Benchmark for La2NBi (P4/nmm)

Lattice constant c. Measurements give 9.483 Å. Calculations give 9.416 Å with PBEsol and 9.551 Å with r2SCAN.

Lattice constant a. In the lab it is 4.806 Å. Calculations give 4.828 Å with r2SCAN and 4.771 Å with PBEsol.